First-principles data

Formula & Symmetry & lab value & Method & Remark & Result \\
\hline
KCa2Au4 & I4/mmm & - & DFT-PBEsol & - & volume 24 Å³/atom \\
Ge$_{7}$Ni$_{18}$Si$_{2}$ & P-6m2 & - & DFT-r2SCAN & - & net moment 0.0 μB/atom \\
Al$_{3}$CZr$_{5}$ & P6$_{3}$/mcm & - & DFT-r2SCAN & - & shear modulus 68 GPa; Young's modulus 168 GPa \\
4H-AsGa & - & AsGa (F-43m): volume = 22.59 Å³/atom (diffraction) & r2SCAN+rVV10 & - & volume 22 Å³/atom \\
CaHfO$_{5}$Si & C2/c & - & DFT-HSE06 & - & calculated least direct gap 6.73 eV \\
FeMo$_{17}$NiS$_{39}$Ti$_{3}$ & P1 & - & DFT-r2SCAN & - & volume 18 Å³/atom \\
PdPt3Sn4S4 & P-1 & - & r2SCAN+rVV10 & - & shear modulus 59 GPa; Young's modulus 154 GPa \\
AsClGeS$_{3}$ & C2/m & - & HSE06+D3 & - & calculated band gap 2.9 eV \\
CrCsMnN$_{4}$Sr & P2$_{1}$/m & - & DFT-r2SCAN & - & surface energy of the lowest termination of the easiest face 0.12 J/m² \\
(11-20) rhombohedral perovskite AlLaO$_{3}$ surface & - & - & band alignment in G0W0 (on r2SCAN's bands) & about 1.3 eV less on a face of like energy & ionisation energy by G0W0 at the most stable face 8.03 eV; electron affinity by G0W0 at the most stable face 2.02 eV \\
Sc3ON2 & Immm & - & DFT-r2SCAN & - & surface energy of the lowest termination of the easiest face 1.39 J/m²; work function of the lowest termination of the easiest face 1.50 eV \\
Cl$_{3}$GeH$_{4}$P & R3m & - & DFT-HSE06 & - & calculated least direct gap 2.64 eV \\